## C28F14O6 (P2_1/c)
HSE06+D3(BJ) results
theoretical smallest direct gap: 1.677 eV

## ZrAs2O6F2 (P-3m1), -2.4% uniaxial strain along [0001]
rev-vdW-DF2 results
energy relative to the unstrained cell: 0.699 meV/atom
uniaxial stress, positive in tension: -0.212 GPa

## PtNiSi (P4/nmm)
PET-OMat-S (machine-learned potential) results
shear modulus (Hill average): 62.40 GPa
Young's modulus (Hill average): 170.3 GPa
elastic constant C11: 259.6 GPa
elastic constant C12: 182.1 GPa
elastic constant C13: 163.6 GPa
elastic constant C33: 358.4 GPa

## MgGa2HfO6 (R3), +3% uniaxial strain along [0001]
HSE06 results
mean transverse strain: -0.618 %

## C12H12Br12 (P-1)
HSE06 results
theoretical band gap: 4.33 eV

## Bi2WO6 (Aea2), -4.5% biaxial strain in the (001) plane
HSE06 results
longest distance from O to its first shell of neighbours: 2.824 Å
strain normal to the (001) plane: 1.801 %

## TaCoGe (P4_2/mmc)
MACE-MPA-0 (machine-learned potential) results
volume: 15.9 Å³ per atom

## CaZn (Cmcm)
PBEsol results
theoretical band gap: 0.00 eV

## Sr4Li3AgTe4F4 (I-42m), -1% uniaxial strain along [110]
r²SCAN results
energy relative to the unstrained cell: 0.611 meV/atom
uniaxial stress, positive in tension: -0.782 GPa

## Ruddlesden-Popper Ba2ZrO4 (I4/mmm)
LDA results
volume: 16.3 Å³ per atom
measured: volume = 17.16 Å³/atom (diffraction)

## CuNCO (P21/m), +0.75% biaxial strain in the (001) plane
HSE06+D3 results
theoretical band gap: 4.52 eV

## La4GeAsSe2 (P2/m)
HSE06 results
theoretical band gap: 0.00 eV

## Ni2CuAl4 (R-3m)
r²SCAN results
formation energy: -0.25 eV per atom

## V4W3 (I4/mmm), +3.6% shear strain between [110] and [001]
AM05 results
density of states within about 0.2 eV of the Fermi level: 0.979 states/eV per atom

## CaCu2Ga (R-3m), on the lattice of CaCu2Al
r²SCAN results
bulk modulus: 59 GPa

## Ti2GaC (R3m)
PBEsol results
formation energy: -0.81 eV per atom